Calculated properties

PtS2 (P-3m1), sheet, 2 layers by optB88-vdW => cleavage energy Ecl 0.53 J m-2
trigonal Cu2InAlO4(10-10) surface (P-3m1, trigonal), 5.4 Å film by PBE => mean nearest-neighbour (NN) spacing 1.883 Å, vertical distance between the film's topmost and bottommost nuclei 4.950 Å, shortest interatomic distance d_min 1.845 Å
AgReO4 scheelite by MACE-MPA-0 (machine-learned potential) => mean atomic volume 15.8 A^3/atom [experiment: volume = 14.18 Å³/atom (297 K, diffraction)]
trigonal Rb2SnF6 (P-3m1, trigonal), barium at the rubidium position (BaRb), 1 in 6 by PBE => calculated width of the largest electronic gap close to EF 4.637 eV, calculated HOMO-LUMO gap 0.000 eV
trigonal Pt4O4SeS3 (P3m1, trigonal) by HSE06@PBE => calculated VBM–CBM gap 1.11 eV
In2Si2O7 (C2/m) by SevenNet-l3i5+D3(BJ) (machine-learned potential) => mean atomic volume 12.2 A^3/atom [experiment: volume = 11.89 Å³/atom (300 K, diffraction)]
CdMnS2 (Pmn21), (100) surface, 6.1 Å film by PBE => ionization potential (IP) 4.88 eV
rhombohedral SbAs4P3 (R3m, rhombohedral) by PBEsol => density 5.158 g/cc, mean nearest-neighbour (NN) spacing 2.466 Å, unit-cell parameter a 7.499 Å, lattice constant c 10.20 Å, average nearest-neighbor distance around P (CN = 3) 2.453 Å, average nearest-neighbor distance around Sb (CN = 3) 2.659 Å
tetragonal Ag2InN2I(100) surface (I-4m2, tetragonal), 4.3 Å film by PBEsol => mean nearest-neighbour (NN) spacing 2.230 Å, vertical distance between the film's topmost and bottommost nuclei 3.225 Å, shortest interatomic distance d_min 2.016 Å
orthorhombic TiNbS4 (Cmmm, orthorhombic) by PBEsol => unit-cell parameter a 8.309 Å, length of lattice vector b 8.424 Å, lattice constant c 3.317 Å, density 3.848 g/cc, mean nearest-neighbour (NN) spacing 2.378 Å, shortest interatomic distance d_min 2.351 Å
Zr2TaAu (Ama2) by PET-MAD-S 1.6 (machine-learned potential) => ΔEf -0.24 eV per atom
Hf2ZrCN2 (P-3m1), (10-10) surface, 5.6 Å film by PBE => calculated VBM–CBM gap 0.00 eV
monoclinic ordered Ge0.25Si0.75O2 (P2/m, monoclinic), neutral germanium vacancy defect (VGe), 72-atom cell by PBE => mean outward NN displacement Δr around the defect 0.044 Å, largest host-atom relaxation distance 0.184 Å
monoclinic RuNiGe2(001) surface (P21/m, monoclinic), 18.9 Å film by PBEsol => workfunction 4.55 eV
eta-Hf3N2(11-20) surface, 8.0 Å film by PET-MAD-S 1.6 (machine-learned potential) => surface formation energy 2.57 J m-2
orthorhombic LiNO2 (Imm2, orthorhombic) by PBE => direction-averaged optical dielectric constant 2.658, mean long-wavelength refractive index 1.630